Simulation summary

La3Ta2N6 [#139] by PBE => average volume per atom 15.3 Å^3/atom; vs experiment: volume = 15.38 Å³/atom (293 K, diffraction)
KLiSiF6 [#149] by r2SCANh => average volume per atom 13.4 Å^3/atom
TlAgCa2O4 [#65] by r2SCAN => average volume per atom 13.9 Å^3/atom
RbHfTe3 [P63/mmc] by r2SCAN => average volume per atom 36.2 Å^3/atom
NaH [Fm-3m] by PBE => average volume per atom 14.1 Å^3/atom; vs experiment: volume = 14.53 Å³/atom (diffraction)
Tc3Ru [#194] by r2SCAN => average volume per atom 14.0 Å^3/atom
K4Ru2H7P4O18 [#14] by r2SCAN+rVV10 => average volume per atom 12.0 Å^3/atom; vs experiment: volume = 12.46 Å³/atom (diffraction)
Ti2Ge3B2O13 [#5] by PBE => average volume per atom 30.7 Å^3/atom
Mn2SiO4 [I-42m] by r2SCAN+U => average volume per atom 13.6 Å^3/atom; vs experiment: Mn2SiO4 (Pnma): volume = 11.61 Å³/atom (diffraction)
KVWBr6 [#143] by r2SCAN+U => average volume per atom 34.2 Å^3/atom
KNi2As4 [#139] by PBE => average volume per atom 21.5 Å^3/atom
Li5Ni8Al5O18 [Pm] by r2SCAN+U => average volume per atom 8.8 Å^3/atom
KB2H7 [#31] by PBE => average volume per atom 11.6 Å^3/atom
LiNiCoF6 [#102] by r2SCAN => average volume per atom 10.5 Å^3/atom
TlNbSe3 [#186] by r2SCAN+rVV10 => average volume per atom 26.9 Å^3/atom
Sc2ReIr [#225] by r2SCAN => average volume per atom 16.7 Å^3/atom
Ni3MnCl8 [#166] by r2SCAN+U+rVV10 => average volume per atom 20.7 Å^3/atom
Ti2SiO6 [#5] by HSE06 => average volume per atom 20.6 Å^3/atom
iron(III) oxide [#46] by r2SCAN+U => average volume per atom 11.0 Å^3/atom; vs experiment: Fe2O3 (R-3c): volume = 10.06 Å³/atom (diffraction)
Rb2PbCl2F4 [#139] by r2SCAN => average volume per atom 27.3 Å^3/atom
KLaTiO4 [#129] by PBE => average volume per atom 14.5 Å^3/atom; vs experiment: volume = 14.20 Å³/atom (298 K, diffraction)
lithium rubidium sulfate [#33] by PBE0 => average volume per atom 15.3 Å^3/atom; vs experiment: RbLiSO4 (P21/c): volume = 15.01 Å³/atom (diffraction)
Al2B2P2O11 [C2] by r2SCAN => average volume per atom 17.2 Å^3/atom
MgMn6Ge6 [#191] by PBE => average volume per atom 14.3 Å^3/atom
vacancy-ordered double perovskite rubidium hexachloroplumbate [#225] by PBE => average volume per atom 32.8 Å^3/atom; vs experiment: volume = 29.43 Å³/atom (diffraction)
yttrium chloride [#176] by r2SCAN+D4 => average volume per atom 23.8 Å^3/atom; vs experiment: YCl3 (C2/m): volume = 31.05 Å³/atom (diffraction)
YPd2Ge [Pnma] by r2SCAN => average volume per atom 18.2 Å^3/atom
perovskite scandium chromite by r2SCAN => average volume per atom 9.9 Å^3/atom
VPtP [#62] by PBE => average volume per atom 13.9 Å^3/atom
chalcopyrite lithium indium telluride by HSE06 => average volume per atom 33.5 Å^3/atom
Eu2Cu2SiAs [#7] by r2SCAN => average volume per atom 20.8 Å^3/atom
LaPt3 [#221] by PBE => average volume per atom 19.0 Å^3/atom; vs experiment: volume = 16.91 Å³/atom (diffraction)